Computed values

With DFT (PBEsol), we obtain for sodium magnesium copper fluoride (NaMgCuF6) [P312, #149] a c44 of 17.31 GPa, a largest single-site spin moment (m_max) of 1.120 μ_B, a VRH Poisson's ratio of 0.278, a longitudinal wave velocity of the polycrystalline aggregate of 4.620 km s⁻¹, a polycrystalline transverse sound velocity of 2.562 km s⁻¹ and a θ_D^el of 365.6 K.

Calculations on Al2SeSTe [Cc, #9] with DFT (PBEsol) (remark: doubtful) yield a hole eff. mass (directional harmonic avg.) of 1.748 m0.

Calculations on Au2SbAsS4 [P1, #1] with DFT (PBEsol) yield a formation energy from the elements of -0.1 eV/atom.

With DFT (PBEsol), we obtain for NaBaSrO6I [R3, #146] a compression modulus of 49 GPa.

With mBEEF, we obtain for TaTiWMo intermetallic [F-43m, #216] an average DOS within approximately ±0.2 eV of the Fermi level of 1.116 states/eV per atom and a mean carrier speed at the Fermi energy of 5.371 10⁵ m/s.

Calculations on barium chromium fluoride (BaCrF6) [R-3, #148] with SevenNet-0 (machine-learned potential) yield a lowest zone-centre optic mode frequency (negative when imaginary) of 68.96 cm^-1.

Calculations on TaNb2Sb3 [Imm2] (at 1.5 GPa) with DFT (r2SCAN) (remark: without LO-TO splitting) yield a maximum zone-center phonon frequency (no LO-TO splitting) of 239 cm^-1.

Calculations on Ba2Au4ZnGaIn2 [C222, #21] (+2% isotropic strain within the (001) plane) with DFT (r2SCAN) (remark: doubtful) yield an average DOS within approximately ±0.2 eV of the Fermi level of 0.511 states/eV per atom.

With DFT (PBEsol), we obtain for ZrCu2Zn [Fm-3m] a c44 of 64.57 GPa, a VRH Poisson's ratio of 0.350, a longitudinal wave velocity of the polycrystalline aggregate of 4.946 km s⁻¹, a polycrystalline transverse sound velocity of 2.377 km s⁻¹ and a θ_D^el of 327.1 K.

With DFT (LDA), we obtain for Sc4Ga5Si3 [Cm] a formation energy from the elements of -0.5 eV/atom.

Calculations on Ge3Pb3C2 [Cm, #8] with BLYP (remark: doubtful: it relaxed to a cell whose proportions differ from the given one's by over 8%) yield an average DOS within approximately ±0.2 eV of the Fermi level of 0.346 states/eV per atom.

With OFR2, we obtain for MnB2 [Cmmm] (remark: not the ground state) a total magnetic moment per atom of 0.6 μ_B/atom. As measured, MnB2 (P6/mmm) has a saturation moment per atom of 0.19 μB (per Mn atom, corrected for Mn3B4 impurity).

With DFT (r2SCAN), we obtain for TiAg5 [P-62m] (on the lattice of ScAg5) an average nearest-neighbor distance ⟨d_NN⟩ of 2.893 angstrom and an average nearest-neighbor distance at the 12-coordinate Ti site of 2.925 angstrom.

Calculations on lithium strontium nitride (LiSrN) [P4_2/mmc, #131] with r2SCAN+rVV10 yield a formation energy from the elements of -0.7 eV/atom.

Calculations on Ba4ZnCuO6 [C2/m] with DFT (PBEsol) yield a largest single-site spin moment (m_max) of 0.490 μ_B.

Calculations on 4H-tin disulfide with rev-vdW-DF2 yield a computed band-gap energy of 1.0 eV. Experimentally, it has a band gap of 2.22 eV (4-layer polytype, optical absorption).

With PET-OMat-S (machine-learned potential), we obtain for Hg5Se4Te [R3m, #160] an average volume per atom of 32 Å^3/atom.

Calculations on RbNaMgO2 [C2/c] (at 5 GPa) with hybrid DFT (HSE06) yield a computed direct band gap of 4.706 eV.

Calculations on Au2AgSn intermetallic [P4/mmm, #123] with DFT (PBEsol) yield a c13 of 103.1 GPa, a c33 of 170.5 GPa, a c44 of 34.08 GPa, a ħω_p (directional average) of 6.970 eV, a free-carrier plasma energy in the ab plane of 6.976 eV and an ω_p ∥ c of 6.959 eV.

Calculations on barium magnesium telluride (BaMgTe2) [R3m, #160] with PET-MAD-S 1.6 (machine-learned potential) yield an average volume per atom of 34 Å^3/atom.

With SG4, we obtain for RbLi2ScSb2 [P-3m1] (remark: doubtful) an electron effective mass m* of 0.68 m0.

With DFT (PBEsol), we obtain for ZrTiAg [P4/mmm] a bulk resistivity × MFP, basal plane of 18.37 10⁻¹⁶ Ω m², a ρλ along the c-axis of 14.61 10⁻¹⁶ Ω m², a VRH Poisson's ratio of 0.344, a longitudinal wave velocity of the polycrystalline aggregate of 4.818 km s⁻¹, a polycrystalline transverse sound velocity of 2.348 km s⁻¹ and a θ_D^el of 296.6 K.

Calculations on AuCuIn4 intermetallic [P4/mmm, #123] (+1% isotropic strain within the (110) plane) with hybrid DFT (HSE06) yield a lowest zone-centre optic mode frequency (negative when imaginary) of 63.36 cm^-1.

With DFT (r2SCAN), we obtain for Zn5SSe4 [R3m, #160] (ε_biax = +2.4% in the (11-20) plane, all other strains zero) (remark: without LO-TO splitting) a maximum zone-center phonon frequency (no LO-TO splitting) of 297 cm^-1.